First-principles data

aluminum indium gallium arsenide AlInGa6As8 (space group No. 121), -0.5% uniaxial strain along [100] | PET-OMat-S (machine-learned potential) | cell volume per atom 24.4 Å^3/atom
A15 Mo3Al (space group Pm-3n), -1.2% biaxial strain in the (001) plane | DFT (PBEsol) | cell volume per atom 14.6 Å^3/atom
CoFe intermetallic (space group No. 221) | MACE-MPA-0 (machine-learned potential) | cell volume per atom 11.7 Å^3/atom; vs expt.: volume = 11.66 Å³/atom (diffraction)
Ti4Al2CN (space group P-3m1), -1.5% uniaxial strain along [1-100] | PET-OMAD-S (machine-learned potential) | cell volume per atom 13.1 Å^3/atom
Ta6CN5 (space group P2/m) | DFT (PBEsol) | cell volume per atom 10.6 Å^3/atom
alpha-AuO2F6, at 3 GPa | r²SCAN+D3(BJ) | cell volume per atom 11.5 Å^3/atom; vs expt.: AuO2F6 (P-1) at ambient pressure: volume = 13.27 Å³/atom (diffraction)
barium strontium titanium oxide BaSrTi2O6 (space group No. 6), +1.6% biaxial strain in the (100) plane | rigid-ion Morse (force field) | cell volume per atom 12.6 Å^3/atom
CdZnH2F2 (space group Cmmm) | PBE+D3(BJ) | cell volume per atom 11.9 Å^3/atom
L12-ordered CuPt3 | PET-OMat-S (machine-learned potential) | cell volume per atom 14.7 Å^3/atom
YScSi2O7 (space group C2), +0.8% biaxial strain in the (100) plane | DFT (PBEsol) | cell volume per atom 12.3 Å^3/atom
wurtzite MgTe (space group P63mc), at 6 GPa | PBE+SOC | cell volume per atom 30.2 Å^3/atom; vs expt.: MgTe (P63mc) at ambient pressure: volume = 32.42 Å³/atom (diffraction)
BaSr2Zr3O9 (space group P-3m1) | r2SCAN meta-GGA | cell volume per atom 14.5 Å^3/atom
gamma-MgH2 (space group No. 60), -2% biaxial strain in the (001) plane | DFT (PBE) | cell volume per atom 9.7 Å^3/atom; vs expt.: unstrained MgH2 (P42/mnm): volume = 10.27 Å³/atom (diffraction)
silver telluride AgTe (space group No. 225) | MACE-MPA-0 (machine-learned potential) | cell volume per atom 25.2 Å^3/atom; vs expt.: AgTe (Pnma): volume = 25.74 Å³/atom (diffraction)
NaBaTiBiO6 (space group F-43m), +2% uniaxial strain along [001] | DFT (PBEsol) | cell volume per atom 13.5 Å^3/atom
CaH2GeO4 (space group No. 122) | DFT (PBEsol) | cell volume per atom 10.2 Å^3/atom
CuAu-ordered Ga2AsSb (space group No. 115) | MACE-MPA-0 (machine-learned potential) | cell volume per atom 26.7 Å^3/atom
gallium aluminum arsenide GaAl2As3 (space group No. 44) | r2SCAN meta-GGA | cell volume per atom 22.8 Å^3/atom
Ti2CGa MAX phase | PET-OMat-S (machine-learned potential) | cell volume per atom 13.8 Å^3/atom
SeO2 (space group No. 26) | PET-OMAD-S+D3(BJ) (machine-learned potential) | cell volume per atom 13.5 Å^3/atom; vs expt.: SeO2 (P42/mbc): volume = 14.75 Å³/atom (286 K, diffraction)
PbGe2SiO8 (space group No. 5), +1% uniaxial strain along [100] | SevenNet-l3i5 (machine-learned potential) | cell volume per atom 16.6 Å^3/atom
WSTe (space group No. 160), at 4 GPa | DFT-LDA | cell volume per atom 19.0 Å^3/atom
NiZnGa4 intermetallic (space group No. 12), -0.75% biaxial strain in the (001) plane | DFT (PBEsol) | cell volume per atom 16.1 Å^3/atom
cadmium zinc oxide CdZn2O3 (space group No. 44), +1.5% biaxial strain in the (001) plane | r2SCAN meta-GGA | cell volume per atom 13.2 Å^3/atom
Sc2AlGaN4 (space group P4/mmm) | DFT (PBE) | cell volume per atom 10.5 Å^3/atom
Sn3Ge3Si2 (space group No. 25) | GFN1-xTB (tight binding) | cell volume per atom 26.8 Å^3/atom
indium gallium nitride InGa2N3 (space group No. 186), -1% biaxial strain in the (0001) plane | PET-MAD-S 1.6 (machine-learned potential) | cell volume per atom 12.5 Å^3/atom
Mo3VS7Se (space group No. 156) | rev-vdW-DF2 | cell volume per atom 18.0 Å^3/atom
lead zirconium tin oxide Pb2ZrSnO6 (space group No. 25) | DFT (PBE) | cell volume per atom 14.6 Å^3/atom
potassium iron nickel fluoride K3Fe2NiF9 (space group No. 123) | PBE+U | cell volume per atom 14.3 Å^3/atom
Cu3Au-type MnPt3 | DFT (PBE) | cell volume per atom 15.1 Å^3/atom; vs expt.: volume = 14.83 Å³/atom (diffraction)
W2Mo2S3Se5 (space group No. 156) | GFN1-xTB (tight binding) | cell volume per atom 18.4 Å^3/atom